{"formula": "BiMg₂VO₆", "sg": "Pnma", "xc": "DFT (PBE)", "static dielectric constant ε0": 13.0}
{"formula": "famatinite-type Cu₃SbSe₄", "xc": "r2SCAN meta-GGA", "orientation-averaged shear modulus G [GPa]": 23.7, "isotropic modulus of elasticity E [GPa]": 63.4, "Poisson coefficient ν in the isotropic approximation": 0.338, "elastic stiffness coefficient c11 [GPa]": 85.7, "elastic stiffness coefficient c12 [GPa]": 55.6, "elastic stiffness coefficient c13 [GPa]": 55.4, "observed": "shear modulus 19 GPa (298 K), Young's modulus 53 GPa (298 K), Poisson's ratio 0.3 (polycrystal, 96.6% dense, 295 K, from measured sound velocities)"}
{"formula": "uranium trialuminide", "sg": "Pm-3m", "xc": "BLYP", "spin moment at the U site [μ_B]": 2.14}
{"formula": "α-trimagnesium dibismuthide", "sg": "P-3m1", "xc": "revTPSS", "compression modulus [GPa]": 40, "observed": "bulk modulus 37 GPa (trigonal CaAl2Si2-type, 300 K, equation of state fit to powder XRD)"}
{"formula": "rock-salt rubidium iodide", "xc": "optB88-vdW", "remark": "without LO-TO splitting", "ω_max(Γ) [1/cm]": 81, "observed": "RbI (Fm-3m): highest zone-centre phonon 76 cm⁻¹ (film, far-infrared transmission)"}
{"formula": "rubidium hexaiodotellurate(IV)", "sg": "Fm-3m", "xc": "optB86b-vdW", "length of lattice vector a [Å]": 11.569}
{"formula": "SmCrO3", "sg": "Pnma", "xc": "HSE06 hybrid DFT", "remark": "4f moments left out", "spin moment at the Cr site [μ_B]": 2.40}
{"formula": "NaYbS₂", "sg": "R-3m", "xc": "DFT (PBE)", "length of lattice vector a [Å]": 3.964, "c [Å]": 19.891, "observed": "a = 3.901, c = 19.736 Å (293 K, diffraction)"}
{"formula": "D022 VPt₃", "sg": "I4/mmm", "xc": "HSE06+D3", "spin moment at the V site [μ_B]": 1.66, "spin moment at the Pt site [μ_B]": 0.25, "observed": "VPt3 (phase not stated): ordered moment 1 μB (for V, 1.7 K, atomically ordered)"}
{"formula": "Ru₂Ge₃", "sg": "P-4c2", "xc": "HSE06 hybrid DFT", "enthalpy of formation [eV per atom]": -0.49}
{"formula": "bixbyite scandium sesquioxide", "xc": "BEEF-vdW", "enthalpy of formation [eV per atom]": -3.59, "observed": "formation enthalpy -1909 kJ/mol (C-type (bcc), 298.15 K)"}
{"formula": "rock-salt chromium(III) nitride", "xc": "revPBE+D3", "compression modulus [GPa]": 263, "observed": "bulk modulus 257 GPa (powder, 300 K, synchrotron X-ray diffraction in a large-volume press)"}
{"formula": "lanthanum hexaboride", "sg": "Pm-3m", "xc": "MS2", "length of lattice vector a [Å]": 4.133, "observed": "a = 4.155 Å"}
{"formula": "CrB-type ZrPt", "xc": "PBE+D3", "length of lattice vector a [Å]": 3.385, "length of lattice vector b [Å]": 10.318, "c [Å]": 4.292}
{"formula": "dipotassium peroxide", "sg": "Cmce", "xc": "vdW-DF-cx", "length of lattice vector a [Å]": 6.742, "length of lattice vector b [Å]": 6.956, "c [Å]": 6.406, "observed": "a = 6.736, b = 7.001, c = 6.479 Å (diffraction, on the paper's own axes)"}
{"formula": "rock-salt VN", "sg": "Fm-3m", "xc": "PBE0", "compression modulus [GPa]": 269, "observed": "VN (Fm-3m): bulk modulus 267.7 GPa (film, from elastic constants measured by line-focus acoustic microscopy)"}
{"formula": "mcconnellite (copper(I) chromite)", "xc": "r²SCAN0", "remark": "in its own antiferromagnetic order", "net spin moment [Bohr magnetons per atom]": 0.00}
{"formula": "Gd(NO₃)(OH)₂", "sg": "P2₁", "xc": "BLYP", "enthalpy of formation [eV per atom]": -1.45}
{"formula": "ferroelectric tin hexathiohypodiphosphate", "case": "on the r2SCAN structure", "xc": "evGW0", "computed electronic band gap [eV]": 3.38}
{"formula": "AgBiP₂Se₆", "sg": "R-3", "xc": "r2SCAN meta-GGA", "length of lattice vector a [Å]": 6.711, "c [Å]": 41.838, "observed": "a = 6.644, c = 39.636 Å (powder X-ray diffraction)"}
{"formula": "epsilon-iron monosilicide", "sg": "P2₁3", "xc": "DFT-LDA", "length of lattice vector a [Å]": 4.369, "observed": "a = 4.489 Å (cubic)"}
{"formula": "dicesium tin hexaiodide", "sg": "Fm-3m", "case": "on the r2SCAN+rVV10 structure", "xc": "QSGW with the vertex", "computed electronic band gap [eV]": 1.73}
{"formula": "zhangpeishanite (barium chlorofluoride)", "xc": "RPBE", "enthalpy of formation [eV per atom]": -3.19}
{"formula": "lanthanum calcium oxoborate", "sg": "Cm", "xc": "HSE06 hybrid DFT", "compression modulus [GPa]": 99}